PBE predicts that wurtzite MgTe (P6$_3$mc, no. 186) (-0.5% biaxial strain in the (0001) plane) has a static permittivity of 8.0. When unstrained MgTe (β, wurtzite, P63mc) is measured, the static permittivity is 6.1.
MS2 gives a sheet of CdI2 an electron affinity of 3.70 eV.
PET-OMAD-S (machine-learned potential) gives Ga7AlP3As5 (Cm) a bulk modulus of 70 GPa.
PET-OMat-S (machine-learned potential) predicts that tetragonal Sn$_2$CaMg$_2$S$_5$ (I4/mmm, no. 139) has a volume of 22.2 Å³/atom.
PBEsol gives α-Sn (remark: doubtful) a density of states within about 0.2 eV of the Fermi level of 0.093 states/eV per atom.
rVV10 predicts that TiCu (P63/mmc) has a density of states within about 0.2 eV of the Fermi level of 1.618 states/eV per atom, a mean Fermi velocity of 1.586 10⁵ m/s, a spin polarisation near the Fermi level of -32.64 %, an elastic constant C11 of 105.0 GPa, an elastic constant C12 of 119.6 GPa and an elastic constant C13 of 87.51 GPa.
PBE+D3(BJ) predicts that β-Si3N4 (P63/m) (started as P63) (remark: doubtful: it includes the strain energy of another functional's geometry) has an energy of formation of -1.32 eV/atom. Experiment gives Si3N4 (P63/m) a formation enthalpy of -828 kJ/mol (powder, 298.15 K, fluorine combustion calorimetry).
PET-OMat-S+D3(BJ) (machine-learned potential) gives hexagonal GaS (P6$_3$mc, no. 186) a volume of 21.4 Å³/atom. In experiments on GaS (P63/mmc), the volume is 21.57 Å³/atom (diffraction).
MACE-MPA-0 (machine-learned potential) gives tetragonal MnFe$_2$ (I4/mmm, no. 139) an energy of formation of 0.08 eV/atom.
r2SCAN+rVV10 gives trigonal HfSeS (P-3m1, no. 164) (-1.5% biaxial strain in the (0001) plane) (remark: without LO-TO splitting) a top optical phonon of 333 cm-1.
SevenNet-0+D3(BJ) (machine-learned potential) gives tetragonal Ti$_2$SrBaO$_6$ (P4/mmm, no. 123) a volume of 12.4 Å³/atom.
LDA predicts that hexagonal NiCoSi (P6$_3$/mmc, no. 194) has a net moment of 0.00 μB/atom.
rev-vdW-DF2 gives WMoTe4 (P-6m2) (at 3 GPa) a lattice constant a of 3.501 Å, a lattice constant c of 13.61 Å, a density of 9.083 g/cm³, a mean distance to the nearest neighbour of 2.726 Å, a shortest distance from W to its first shell of neighbours of 2.729 Å and a longest distance from W to its first shell of neighbours of 2.729 Å.
PBEsol predicts that tetragonal Cu$_2$CaGe$_2$ (I4/mmm, no. 139) has a density of states within about 0.2 eV of the Fermi level of 0.304 states/eV per atom, a Drude plasma energy (mean over directions) of 6.031 eV, a Drude plasma energy (in the basal plane) of 5.434 eV, a Drude plasma energy (along c) of 7.076 eV, a resistivity times mean free path, ρλ (mean over directions) of 12.27 10⁻¹⁶ Ω m² and a resistivity times mean free path, ρλ (in the basal plane) of 14.58 10⁻¹⁶ Ω m².
LDA predicts that rhombohedral Ti$_2$CN (R-3m, no. 166) (+3% biaxial strain in the (0001) plane, other dimensions held) has a calculated band gap of 0.00 eV.
PBE predicts that Ba4CaSn5O15 (P4/mmm) has a mean electron mass of 0.15 m_e.
PBE gives a sheet of GaSe a lattice constant a of 3.814 Å, a mean distance to the nearest neighbour of 2.483 Å, a height between the outermost atoms of 4.821 Å, a shortest distance from Ga to its first shell of neighbours of 2.470 Å and a longest distance from Ga to its first shell of neighbours of 2.496 Å.
PBEsol predicts that tetragonal TiCa$_2$SiO$_6$ (P4/mmm, no. 123) (P4/mmm order with 67% unlike pairs) has an energy relative to the Fm-3m order of 29.69 meV/atom.
WC gives monoclinic ZnMg$_5$S$_6$ (C2/m, no. 12) (-2% uniaxial strain along [100]) a mean electron mass of 0.36 m_e.
LDA (VWN) predicts that α-SnSe (Pnma) (+2.4% biaxial strain in the (100) plane) has a mean electron mass of 0.19 m_e.
r2SCAN predicts that monoclinic TiSiO$_4$ (P2, no. 3) has a lattice constant a of 5.753 Å, a lattice constant b of 5.255 Å, a lattice constant c of 9.174 Å, a density of 2.514 g/cm³, a mean distance to the nearest neighbour of 1.672 Å and a β of the conventional cell of 90.25 °.
HSE06+D3(BJ) gives orthorhombic VOCl (Pmmn, no. 59) a calculated band gap of 2.40 eV. When VOCl (Pmmn) is measured, the optical gap is 2.1 eV (roughly, at an unstated temperature, by optical absorption, on thin flakes).
r2SCAN gives hexagonal GaTi$_6$BSb (P-6, no. 174) a volume of 16.0 Å³/atom.
PBE gives rock-salt SrSe (Fm-3m) a volume of 31.3 Å³/atom. Experiment gives it a volume of 30.23 Å³/atom (diffraction).
PBE gives a sheet of ZrSn3S8 (+1.2% biaxial strain in its plane) a calculated smallest direct gap of 1.059 eV.
PBE gives trigonal Ni$_2$CoGe$_6$ (P-3m1, no. 164) a calculated band gap of 0.00 eV.
PBE+U gives trigonal Eu$_3$Sr$_2$Ge$_{10}$ (P-3m1, no. 164) a lattice constant a of 4.172 Å and a lattice constant c of 25.37 Å.
PBE predicts that an atomically thin sheet of BiSbS$_3$ has an ionization energy of 6.00 eV.
PBEsol predicts that rhombohedral PtLiF$_6$ (R-3, no. 148) (-0.75% biaxial strain in the (0001) plane) has a strain normal to the (0001) plane of 0.447 %.
PBEsol gives HfSiC2 (P3m1) (P3m1 order with 38% unlike pairs) an energy of formation of -0.07 eV/atom.
r2SCAN gives CoAu2CuSn4 (P2/m) an energy of formation of -0.06 eV/atom.
PBEsol predicts that tetragonal ordered CdSe$_{0.8}$Te$_{0.2}$ (I-4m2, no. 119) has a mean electron mass of 0.04 m_e.